RPBE run on NaAg3I4 (P-43m) finished: bulk modulus = 17 GPa
HSE03 run on Al2SeS (R3m), sheet, 2 layers (remark: doubtful) finished: electron affinity (EA) = 3.91 eV
SevenNet-l3i5 (machine-learned potential) run on ordered In₀.₅Al₀.₅Sb (P3m1, trigonal) finished: cell volume per atom = 33.1 Å3/atom
PET-OMat-S (machine-learned potential) run on L10 FeNi (P4/mmm, tetragonal) finished: cell volume per atom = 11.2 Å3/atom; vs experiment: volume 11.49 Å³/atom (diffraction)
PBEsol run on NaCl-type BaO finished: mean electronic dielectric constant ε∞ = 4.283, static refractive index n(0) averaged over directions = 2.070, optical anisotropy Δn (ne − no) = 0.000; vs experiment: electronic permittivity 3.9 (from n squared), refractive index 1.98 (rock-salt, at 589 nm)
LDA run on Bi₅SbTe₉ (Cm, monoclinic), sheet, 1-layer (remark: doubtful: it includes the strain energy of another functional's geometry) finished: E_f = -0.13 eV per atom
PBEsol run on CdO (F-43m) finished: longitudinal wave speed cL in a polycrystal = 4.380 km s⁻¹, vt (polycrystal) = 1.525 km s⁻¹, ΘD (elastic) = 203.5 K; vs experiment: CdO (Fm-3m): Debye temperature 450 K
LDA run on Ga₃Co (P4₂/mnm, tetragonal), (100) facet, film 9.4 angstroms in thickness finished: average DOS within approximately ±0.2 eV of the Fermi level = 0.562 states/eV per atom
PBE run on Ti3HfCN3 (P4/mmm), neutral C vacancy, 32-atom cell finished: average displacement of first-nearest-neighbor atoms away from the defect site = 0.081 angstrom, maximum host-atom displacement = 0.106 angstrom
PET-MAD-S 1.6 (machine-learned potential) run on WGeSi (Cmcm, orthorhombic), neutral vacant tungsten site (Va_W), vs. pure elements, 36 atoms/cell finished: formation energy E_f = 2.55 eV
revPBE+D3 run on zinc-blende CdTe (F4̄3m, cubic), (110) facet, film 9.1 angstroms in thickness finished: VBM depth below vacuum = 5.13 eV; vs experiment: ionisation energy 5.8 eV ((110) face)
r2SCAN run on ordered Sn₀.₅Ge₀.₅HfO₃, substitutional zirconium impurity at the hafnium site (Zr_Hf) in a sheet, 1 in every 6 substituted finished: length of lattice vector a = 5.335 angstrom, thickness d from the bottommost to the topmost atom = 4.245 angstrom, average nearest-neighbor distance at the 6-coordinate dopant site = 2.099 angstrom, relative change in area per atom = 0.410 %
PBEsol run on wurtzite SnC (P63mc), (11-20) surface, 5.3 Å film, hydrogen-capped finished: VBM depth below vacuum = 5.00 eV
PBEsol run on Al₃NiPt (P3m1, trigonal), substitutional manganese impurity at the nickel site (Mn_Ni), 1 in every 6 substituted finished: average DOS within approximately ±0.4 eV of the Fermi level = 0.335 states/eV per atom, spin polarization near EF = -19.48 %, total magnetic moment per cell = 1.889 μ_B, highest spin moment of any atom = 1.854 μ_B
rev-vdW-DF2 run on theta-TaN, (112̄0) facet, film 8.9 angstroms in thickness finished: theoretical Eg = 0.00 eV; vs experiment: bulk TaN (ε, hexagonal, P-62m): band gap 0 eV (a metal, no gap)
r2SCAN run on TiS₃, neutral vacant sulfur site (Va_S) (3-fold site) in a sheet, 32-atom simulation cell finished: thickness d from the bottommost to the topmost atom = 5.675 angstrom, maximum host-atom displacement = 0.985 angstrom
PBE+D3(BJ) run on MgZnO2, (11-20) film, about 8 Å thick ({110} on the underlying cubic axes), with Sn for the outermost Zn finished: theoretical Eg^dir = 2.632 eV
PET-OMAD-S (machine-learned potential) run on β-Zn₂BaAs₂ (I4/mmm, tetragonal), (101) facet, film 11.7 angstroms in thickness finished: E_surf = 0.60 J/m^2
PBE run on Zn₂CdO₃ (Cmc2₁, orthorhombic) finished: E_f = -1.26 eV per atom
PBE+D3(BJ) run on ordered Sb₂SeS₀.₅Te₁.₅ (P1, triclinic) finished: cell volume per atom = 28.6 Å3/atom
PBE0@PBE run on Ca2Cl3Br (P-6m2), (11-20) surface, 11.8 Å film finished: theoretical Eg^dir = 6.132 eV
PBEsol run on MnCoPtNi (Pmm2), (110) surface, 6.4 Å film finished: net magnetization = 1.63 μB/atom
PBE+rVV10L run on LuReNiAl (F-43m), (110) surface, 4.4 Å film (remark: doubtful: it includes the strain energy of another functional's geometry) finished: E_surf = 1.30 J/m^2
PET-OMat-S (machine-learned potential) run on α-LiIO₃, neutral lithium-on-iodine antisite (Li_I), vs. pure elements, 30 atoms/cell finished: formation energy E_f = 2.88 eV
PBEsol run on Si₅C₃ (P4̄3m, cubic) (remark: doubtful) finished: GH = 124.0 GPa, Young's modulus E in the Hill approximation = 297.6 GPa, mixing enthalpy (reference states: Si and C, both in space group Fd3̄m) = 156.0 meV per atom, ν (Hill average) = 0.200, hardness (Vickers, empirical estimate) = 18.73 GPa, longitudinal wave speed cL in a polycrystal = 10.62 km s⁻¹
r2SCAN run on SnSiGeN₄ (Pm, monoclinic) finished: E_f = -0.30 eV per atom
PBEsol run on HfCu₂P₂ (P3̄m1, trigonal) finished: E_f = -0.67 eV per atom
PBEsol run on WNbC₂ (P6̄m2, hexagonal), neutral vacant tungsten site (Va_W), vs. pure elements, 32 atoms/cell finished: formation energy E_f = 3.02 eV
r2SCAN run on ordered Hf₀.₈Ti₀.₂C (R3̄m, rhombohedral), substitutional boron impurity at the carbon site (B_C) (site 3 of 3), 20% B doping finished: average DOS within approximately ±0.4 eV of the Fermi level = 0.174 states/eV per atom
MACE-MPA-0 (machine-learned potential) run on ordered In₀.₅Ga₀.₅P₀.₇₅As₀.₂₅ (Pmm2, orthorhombic) finished: E_f = -0.30 eV per atom
MACE-MPA-0 (machine-learned potential) run on C1b MnNiSb, (110) facet, film 4.2 angstroms in thickness finished: E_surf = 1.06 J/m^2
PBE0@PBE run on HfO2 (P42/nmc), (100) surface, 5.3 Å film finished: theoretical Eg = 4.83 eV; vs experiment: bulk HfO2 (P21/c): band gap 5.9 eV